Computed values

| Formula | Space group | Theory | Result | measured |
|---|---|---|---|---|
| As2Ba2Zn | Ibam | r²SCAN | V/N 30.7 Å3/atom | volume = 30.14 Å³/atom (200 K, diffraction) |
| AlCuGaN4P | I-4 | r²SCAN | modulus of elasticity in shear 116 GPa; E-modulus 296 GPa | - |